Computed values

We ran PBEsol on HfNbTi$_2$Si$_4$ (hafnium niobium titanium silicide) (#47) and found that its volume is 15 Å³/atom.

We ran PET-OMat-S (machine-learned potential) on K$_2$MgHfO$_4$ (potassium magnesium hafnium oxide) (#12) (uniaxial strain ε = -2% along [001]) and found that its volume is 14 Å³/atom.

When CuMnSb (copper manganese antimonide) (#119) is calculated with SevenNet-0 (machine-learned potential), the volume is 19 Å³/atom.

We ran MACE-MPA-0 (machine-learned potential) on intermetallic PtSn$_4$ (#68) and found that its volume is 25 Å³/atom. When PtSn4 (Ccce) is measured, the volume is 23.39 Å³/atom (diffraction).

We ran PBEsol on ordered ZnSe$_{0.5}$Te$_{0.5}$ (#160) and found that its volume is 25 Å³/atom.

When InGaAlP$_3$ (indium gallium aluminum phosphide) (#44) is calculated with PBEsol, the volume is 22 Å³/atom.

When rock-salt yttrium phosphide is calculated with LDA, the volume is 21 Å³/atom. In experiments on YP (Fm-3m), the volume is 22.57 Å³/atom (diffraction).

When intermetallic MgBi$_2$ (#63) is calculated with PBEsol, the volume is 27 Å³/atom.

We ran PBE on ordered Hf$_{1.5}$Zr$_{0.5}$NbN$_3$ (#156) and found that its volume is 11 Å³/atom.

When ordered IrGe$_{0.25}$Si$_{0.75}$ (#146) is calculated with MACE-MPA-0 (machine-learned potential), the volume is 14 Å³/atom.

When MgTl$_2$N$_2$ (magnesium thallium nitride) (#166) is calculated with MACE-MPA-0 (machine-learned potential), the volume is 16 Å³/atom.

We ran PBEsol on pyrochlore Mo$_2$Y$_2$O$_7$ and found that its volume is 12 Å³/atom. In the lab, it shows a volume of 12.17 Å³/atom (diffraction).

When CdBaSbF (#129) is calculated with LDA, the volume is 24 Å³/atom. Experiment gives it a volume of 25.53 Å³/atom (200 K, diffraction).

We ran PET-OMat-S (machine-learned potential) on Co$_2$NiSi$_6$ (cobalt nickel silicide) (#164) ((0001)-plane biaxial strain: -0.5%) and found that its volume is 13 Å³/atom.

We ran PET-OMat-S (machine-learned potential) on MgZn2O3 (Cm) (-1.6% biaxial strain in the (001) plane) and found that its volume is 12 Å³/atom.

When intermetallic RuRhAl$_2$ (#123) is calculated with PBE, the volume is 14 Å³/atom.

When cubic perovskite SrFeO3 (Pm-3m) is calculated with LDA, the volume is 11 Å³/atom.

We ran PBE on intermetallic ScHf$_2$Nb (#25) ((001)-plane biaxial strain: -1.5%) and found that its volume is 21 Å³/atom.

We ran PW91 on wurtzite InN (P63mc) and found that its volume is 16 Å³/atom. As measured, it has a volume of 15.39 Å³/atom (diffraction).

We ran PBE on rutile germanium dioxide and found that its volume is 10 Å³/atom. As measured, it has a volume of 9.21 Å³/atom (diffraction).

We ran EAM (force field) on FeCo3PtNi3 (Pmm2) and found that its volume is 11 Å³/atom.

We ran PET-OMat-S (machine-learned potential) on ordered Cd$_{0.5}$Zn$_{0.5}$S (#6) ((001)-plane biaxial strain: -0.75%) and found that its volume is 23 Å³/atom.

We ran PET-OMat-S (machine-learned potential) on CuAu-ordered InGaSb2 (P-4m2) and found that its volume is 33 Å³/atom.

We ran PET-OMat-S (machine-learned potential) on K2NiF4-type MnSr$_2$O$_4$ (uniaxial strain ε = +1% along [110]) and found that its volume is 13 Å³/atom. Experiment gives unstrained MnSr2O4 (I4/mmm) a volume of 12.80 Å³/atom (diffraction).

When ordered Cs$_{0.5}$Rb$_{0.5}$SnBr$_3$ (#123) is calculated with LDA, the volume is 37 Å³/atom.

When Al$_2$MgSiO$_6$ (#187) (at a pressure of 3 GPa) is calculated with PET-OMat-S (machine-learned potential), the volume is 10 Å³/atom.

We ran r²SCAN on ordered Ta$_{0.5}$Nb$_{0.5}$C (#74) and found that its volume is 11 Å³/atom.

When SnPbSeTe (#123) ((001)-plane biaxial strain: +2.4%) is calculated with WC, the volume is 32 Å³/atom.

When TaVCSi (#160) (uniaxial strain ε = +2% along [0001]) is calculated with PBE, the volume is 13 Å³/atom.

When ordered Ga$_{0.5}$Al$_{0.5}$N (#156) is calculated with SevenNet-l3i5 (machine-learned potential), the volume is 11 Å³/atom.

We ran PBEsol on AlScGa$_4$In$_2$Se$_{12}$ (#1) and found that its volume is 24 Å³/atom.

When InAlPAs (Pmm2) (at 0.5 GPa) is calculated with PET-OMat-S+D3(BJ) (machine-learned potential), the volume is 24 Å³/atom.